Within hybrid DFT (HSE06), Si substituting for P (4-fold site) in Na3Ca3AlP4 (space group P63mc) (1 in 16) is found to have a calculated largest eigenvalue gap in the neighborhood of the Fermi level of 1.248 eV, a calculated electronic gap between occupied and empty levels of 0.000 eV, a net μ_spin per cell of 1 μB and a maximum spin magnetic moment on a single atom of 0.184 μB. Within HISS, Cd4Hg2S5Te (space group C222) is found to have a calculated largest eigenvalue gap in the neighborhood of the Fermi level of 1.656 eV and a calculated electronic gap between occupied and empty levels of 1.656 eV. Within hybrid DFT (HSE06), aluminum incorporated on the cadmium sublattice in CsAgCdTe2 (space group I-4m2, #119) (substituted fraction x = 1/5) is found to have a calculated largest eigenvalue gap in the neighborhood of the Fermi level of 1.674 eV and a calculated electronic gap between occupied and empty levels of 0.000 eV. Antimony incorporated on the calcium sublattice in Sr2CaO3 (space group Fddd, #70) (substituted fraction x = 1/4) was studied in hybrid DFT (HSE06), where its calculated largest eigenvalue gap in the neighborhood of the Fermi level equals 3.729 eV and its calculated electronic gap between occupied and empty levels equals 0.000 eV. A neutral zinc interstitial in Cd2Zn6S5Se3 (space group P3m1, #156) (supercell of 48 atoms) was studied in hybrid DFT (HSE06) (remark: doubtful: the cells may differ in a second way, such as a distortion that only some of them made, so their differences needn't come from the stated change), where its calculated largest eigenvalue gap in the neighborhood of the Fermi level equals 1.562 eV and its calculated electronic gap between occupied and empty levels equals 0.147 eV. Zn substituting for Al (site 4 of 4) in GaAl2As3 (space group Pm) (25% Zn) was studied in hybrid DFT (HSE06), where its calculated largest eigenvalue gap in the neighborhood of the Fermi level equals 1.646 eV and its calculated electronic gap between occupied and empty levels equals 0.000 eV. Experimentally, GaAs (phase not stated) has a band gap of 1.4 eV (cesiated surface). 2H-gallium arsenide was studied in optB88-vdW, where its calculated largest eigenvalue gap in the neighborhood of the Fermi level equals 0.314 eV and its calculated electronic gap between occupied and empty levels equals 0.314 eV. Experimentally, undoped Ca2Sb2O7 (weberite, Imma) has a band gap of 3.9 eV. Within TASK, tin incorporated on the antimony sublattice (site 1 of 2) in Ca2Sb2O7 (calcium pyroantimonate) (space group Imma, #74) (substituted fraction x = 1/8) is found to have a calculated largest eigenvalue gap in the neighborhood of the Fermi level of 3.371 eV and a calculated electronic gap between occupied and empty levels of 0.000 eV. Zr2TiSn2Se10 (space group P3m1, #156) was studied in r²SCANh, where its calculated largest eigenvalue gap in the neighborhood of the Fermi level equals 0.885 eV and its calculated electronic gap between occupied and empty levels equals 0.885 eV. LaCuSe2 (space group P21/c, #14) was studied in hybrid DFT (HSE06), where its calculated largest eigenvalue gap in the neighborhood of the Fermi level equals 1.722 eV and its calculated electronic gap between occupied and empty levels equals 1.722 eV. P substituting for C in a sheet of CoC4N2H4Cl2 (1 in 8) was studied in hybrid DFT (HSE06) (remark: doubtful: the run may have ended in a false, metastable or unconverged electronic or spin state), where its calculated largest eigenvalue gap in the neighborhood of the Fermi level equals 1.585 eV, its calculated electronic gap between occupied and empty levels equals 1.585 eV, its net μ_spin per cell equals 3 μB and its maximum spin magnetic moment on a single atom equals 0.988 μB. As measured, LiSrBO3 (P21/c) has an optical gap of 5.81 eV (powder, Gd-doped phosphor study, sol-gel, diffuse reflectance). Within mTASK, potassium incorporated on the strontium sublattice in LiSrBO3 (space group P21/c, #14) (substituted fraction x = 1/4) is found to have a calculated largest eigenvalue gap in the neighborhood of the Fermi level of 7.896 eV and a calculated electronic gap between occupied and empty levels of 0.000 eV. The neutral aluminum vacancy (site 2 of 3) in GaAl7As4Sb4 (space group R3, #146) (supercell of 32 atoms) was studied in LAK, where its calculated largest eigenvalue gap in the neighborhood of the Fermi level equals 0.669 eV and its calculated electronic gap between occupied and empty levels equals 0.000 eV. Sc4Al4SO11 (space group P1, #1) (widely separated impurity pair) was studied in RS-DDH, where its calculated largest eigenvalue gap in the neighborhood of the Fermi level equals 6.120 eV and its calculated electronic gap between occupied and empty levels equals 6.120 eV. BaSrSn2Se4 (space group P2/m) was studied in r²SCAN-L, where its calculated largest eigenvalue gap in the neighborhood of the Fermi level equals 1.230 eV and its calculated electronic gap between occupied and empty levels equals 1.230 eV. Within hybrid DFT (HSE06), InGaSSe (space group P2/m) is found to have a calculated largest eigenvalue gap in the neighborhood of the Fermi level of 2.045 eV and a calculated electronic gap between occupied and empty levels of 2.045 eV. When undoped TiO2 (anatase, I41/amd) is measured, the band gap is 3.3 eV (powder, UV-vis diffuse reflectance). In substituting for Ti in ramsdellite TiO2 (space group Pnma) (1 in 8) was studied in hybrid DFT (HSE06) (remark: doubtful: the cell isn't fully relaxed), where its calculated largest eigenvalue gap in the neighborhood of the Fermi level equals 2.351 eV, its calculated electronic gap between occupied and empty levels equals 1.679 eV, its net μ_spin per cell equals 1 μB and its maximum spin magnetic moment on a single atom equals 0.750 μB. Fluorine incorporated on the oxygen sublattice (2-fold site) in In2TiO5 (indium titanate) (space group Cmcm, #63) (substituted fraction x = 1/30) was studied in hybrid DFT (HSE06), where its calculated largest eigenvalue gap in the neighborhood of the Fermi level equals 3.868 eV and its calculated electronic gap between occupied and empty levels equals 0.000 eV. CsKMg2Sb2 (space group P4mm, #99) was studied in hybrid DFT (HSE06), where its calculated largest eigenvalue gap in the neighborhood of the Fermi level equals 1.605 eV and its calculated electronic gap between occupied and empty levels equals 1.605 eV. A neutral aluminum-on-indium antisite (site 1 of 2) in ScIn2Al3N6 (space group Cm, #8) (supercell of 36 atoms) was studied in hybrid DFT (HSE06), where its calculated largest eigenvalue gap in the neighborhood of the Fermi level equals 3.074 eV and its calculated electronic gap between occupied and empty levels equals 3.074 eV. Within optB86b-vdW, Sr4RuGaO8 (space group Cmmm) (remark: not the ground state; doubtful) is found to have a calculated largest eigenvalue gap in the neighborhood of the Fermi level of 0.958 eV. Niobium incorporated on the tin sublattice (site 2 of 3) in Sn3GeS3Se5 (space group P3m1, #156) (substituted fraction x = 1/12) was studied in hybrid DFT (HSE06), where its calculated largest eigenvalue gap in the neighborhood of the Fermi level equals 0.603 eV and its calculated electronic gap between occupied and empty levels equals 0.000 eV. Thallium incorporated on the indium sublattice in MgAg2InF7 weberite (substituted fraction x = 1/4) was studied in hybrid DFT (HSE06), where its calculated largest eigenvalue gap in the neighborhood of the Fermi level equals 2.917 eV and its calculated electronic gap between occupied and empty levels equals 2.917 eV. Zn3SSe2 (space group P3m1) was studied in DFT (LDA), where its calculated largest eigenvalue gap in the neighborhood of the Fermi level equals 1.391 eV and its calculated electronic gap between occupied and empty levels equals 1.391 eV. A neutral Lu interstitial in Lu2ZnO4 (space group C2/m) (28-atom cell) was studied in HISS, where its calculated largest eigenvalue gap in the neighborhood of the Fermi level equals 1.321 eV, its calculated electronic gap between occupied and empty levels equals 1.321 eV, its net μ_spin per cell equals 1 μB and its maximum spin magnetic moment on a single atom equals 0.056 μB. In the lab, undoped Gd2O3 (Ia-3) shows a band gap of 5.4 eV (at an unstated temperature). Lutetium incorporated on the gadolinium sublattice (site 1 of 2) in Gd2O3 (gadolinium oxide) (space group Ia-3, #206) (substituted fraction x = 1/16) was studied in DFT (r2SCAN), where its calculated largest eigenvalue gap in the neighborhood of the Fermi level equals 3.754 eV and its calculated electronic gap between occupied and empty levels equals 3.754 eV. A neutral F vacancy in KGeF2Cl (space group P21/m) (40-atom cell) was studied in DFT (LDA), where its calculated largest eigenvalue gap in the neighborhood of the Fermi level equals 2.273 eV and its calculated electronic gap between occupied and empty levels equals 0.468 eV. The neutral oxygen vacancy in LiMnO2 (lithium manganese(III) oxide) (space group Fddd, #70) (supercell of 32 atoms) was studied in SOGGA, where its calculated largest eigenvalue gap in the neighborhood of the Fermi level equals 0.725 eV and its calculated electronic gap between occupied and empty levels equals 0.725 eV. Experiment gives Al2O3 (C2/m) a band gap of 7.4 eV (θ). theta-alumina was studied in DD-RSH-CAM, where its calculated largest eigenvalue gap in the neighborhood of the Fermi level equals 8.851 eV and its calculated electronic gap between occupied and empty levels equals 8.851 eV. Within r²SCAN-L, In2Al4P3As3 (space group P3m1, #156) is found to have a calculated largest eigenvalue gap in the neighborhood of the Fermi level of 1.249 eV and a calculated electronic gap between occupied and empty levels of 1.249 eV. Within HISS, Sr substituting for Ba (10-fold site) in Ba2V3O9 (space group P21) (1 in 4) (remark: doubtful) is found to have a calculated largest eigenvalue gap in the neighborhood of the Fermi level of 4.135 eV. Bi2FeAlO6 (space group R-3, #148) was studied in PBE0 (remark: not the ground state), where its calculated largest eigenvalue gap in the neighborhood of the Fermi level equals 3.494 eV, its calculated electronic gap between occupied and empty levels equals 3.494 eV and its maximum spin magnetic moment on a single atom equals 4.189 μB.